First-principles data

Co [Fm-3m] by DFT (PBEsol) → density of states N(E) averaged over approximately E_F ± 0.2 eV 1.113 states/eV per atom, mean Fermi speed 3.843 10⁵ m/s, spin polarisation in the vicinity of the Fermi level -74.00 %, maximum local spin moment 1.734 Bohr magnetons [experimental value: Co (cubic close-packed (fcc), nanocrystalline, Fm-3m): ordered moment = 1.8 μB (film, 21.6 nm, for Co, 300 K, SQUID magnetometry)]
YSc5N6 [P-3m1], neutral N vacancy (site 2 of 3), 36-atom cell by DFT (PBEsol) → mean outward displacement of first-shell atoms from the defect site 0.113 angstrom, largest displacement magnitude among host-lattice atoms 0.114 angstrom
HfIr3 [Pm-3m], neutral O interstitial defect, 32 atoms per supercell by DFT (LDA) → density of states N(E) averaged over approximately E_F ± 0.4 eV 0.661 states/eV per atom
InSb, (110) face, thickness t = 14.1 Å by DFT (r2SCAN) → calculated direct gap E_g,dir 0.671 eV [experimental value: bulk InSb (zincblende, F-43m): band gap = 0.18 eV (298 K)]
TaC, (110) slab, slab thickness of about 8 Å by DFT (PBE) → density of states N(E) averaged over approximately E_F ± 0.2 eV 0.335 states/eV per atom
PdNi4 [C2/m], (001) face, thickness t = 10.6 Å by DFT (PBEsol) → density of states N(E) averaged over approximately E_F ± 0.2 eV 1.747 states/eV per atom, spin polarisation in the vicinity of the Fermi level -79.71 %, maximum local spin moment 0.771 Bohr magnetons
In4Sb3As [P-43m], neutral Sb-on-As antisite, 32-atom cell, from the pure elements by MACE-MPA-0 (machine-learned potential) → E_form 0.21 eV
BiSbSe2Te [P2/m] by SevenNet-0+D3(BJ) (machine-learned potential) → incompressibility 44 GPa [experimental value: BiSbSe2Te (alloy, R-3m): bulk modulus = 46.5 GPa (high-pressure X-ray diffraction)]